Computed values

[PBEsol] B2 Bi1 O7 Sb1 Sr1 in R3: directionally averaged hole effective mass (harmonic mean) = 1.605 m_0
[TM] AlB2-type manganese diboride in P6/mmm (remark: not the ground state): mean atomic volume = 7.4 Å³/atom; vs measured: volume = 7.92 Å³/atom (diffraction)